## TaTe4 [No. 124], vanadium at the Ta position, on 1 of 8 sublattice sites
r2SCAN0 results
remark: doubtful
calculated largest energy gap near the Fermi level: 0.917 eV
calculated occupied-unoccupied gap: 0.917 eV
expt.: undoped TaTe4 (P4/mcc): band gap = 0 eV (metallic, no gap)